First-principles data

Crystal & Space group & System & Theory & Remark & Result & experimental value \\
\hline
MoMnFeAl & F-43m & - & r²SCAN & - & formation energy -0.04 eV/atom & - \\
Mn$_2$InN & P6$_3$/mmc & - & SevenNet-0 (machine-learned potential) & not the ground state & formation energy -0.12 eV/atom & - \\
NbMnAs & P-62m & - & SevenNet-0 (machine-learned potential) & not the ground state & formation energy -0.42 eV/atom & - \\
C$_6$H$_9$N$_5$Pd & P$\bar{1}$ & - & r2SCAN+D3(BJ) & - & a 6.730 Å; unit-cell edge length b 7.240 Å; c 8.716 Å; volumetric mass density 2.124 g/cm³; average distance from each atom to its closest neighbor 1.144 Å; shortest bond length from H to its first coordination sphere 1.016 Å & a = 6.906, b = 7.371, c = 8.784 Å (150 K, X-ray diffraction, on the paper's own axes) \\
BaLuAgS3 & Cmcm & +1% biaxial strain in the (001) plane, other dimensions held & HSE & - & calculated electronic band gap 2.58 eV & - \\
MgTe (magnesium telluride) & R$\bar{3}$m & - & mTASK & - & electron band mass 0.39 m_0 & - \\
Pd4NiCoSn2 & Pmmm & - & SevenNet-0 (machine-learned potential) & - & lowest optical phonon frequency at Γ (imaginary shown as negative) 64.51 cm-1 & - \\
Ga$_2$Al$_2$BAs$_5$ & P1 & 63% unlike-species pairs, P1 ordering & GGA-PBEsol & doubtful: it relaxed to a cell whose proportions differ from the given one's by over 8% & atomic volume 20.9 Å3/atom & - \\